EuSi2O5 (No. 15) / PBE / atomic volume 11.0 Å^3/atom
AlSO4F (No. 52) / HSE06 / theoretical direct gap E_g^dir 8.54 eV / crystal density 2.52 g cm⁻³ / energy above the lowest-energy combination of other phases -4 meV per atom
Ir5ReBaP2 (No. 123) / r2SCAN / net magnetization 0.00 μB per atom
Cr4FeNaSe8 (No. 216) / r2SCAN / conduction-band-edge exchange splitting ΔE_ex 1.28 eV
WOCl3 (C2) / r2SCAN+U+rVV10 / E_f -1.31 eV/atom; vs measured: WOCl3 (phase not stated): formation enthalpy -694.1 kJ/mol (single crystal)
KTaO3 (Pm-3m) / HSE06 / theoretical direct gap E_g^dir 4.24 eV / crystal density 7.03 g cm⁻³ / energy above the lowest-energy combination of other phases -82 meV per atom; vs measured: smallest direct gap 4.15 eV (295 K, spectroscopic ellipsometry), density 7.015 g/cm³ (cubic, single crystal)
Ta2NaKO6 (No. 139) / r2SCAN / crystal density 6.91 g cm⁻³ / energy above the lowest-energy combination of other phases 14 meV per atom / crystal binding energy relative to isolated atoms 6.39 eV/atom
VMnP2 (Pmn21) / r2SCAN / net magnetization 0.00 μB per atom
In2MgTe4 (No. 121) / HSE06 / theoretical direct gap E_g^dir 1.22 eV
Na2PtC2 (P-3m1) / r2SCAN / atomic volume 18.1 Å^3/atom
TiTeSe (No. 11) / r2SCAN+D4 / net magnetization 0.00 μB per atom
pyrite-type ZnSe2 (Pa-3) / r2SCAN / crystal density 5.91 g cm⁻³ / energy above the lowest-energy combination of other phases 135 meV per atom / crystal binding energy relative to isolated atoms 2.61 eV/atom
Na2B3O (No. 63) / r2SCAN+rVV10 / atomic volume 11.4 Å^3/atom
SrCdO2 (R-3m) / r2SCAN+rVV10 / net magnetization 0.00 μB per atom
UO3 (No. 2) / r2SCAN+rVV10 / atomic volume 13.9 Å^3/atom; vs measured: UO3 (Pm-3m): volume 18.06 Å³/atom (diffraction)
MnCs2Cl5 (No. 123) / r2SCAN+U+rVV10 / maximum local magnetic moment 3.77 Bohr magnetons / μ_0M 0.00 T / lowest energy among non-FM spin configurations, referenced to FM -47 meV per magnetic atom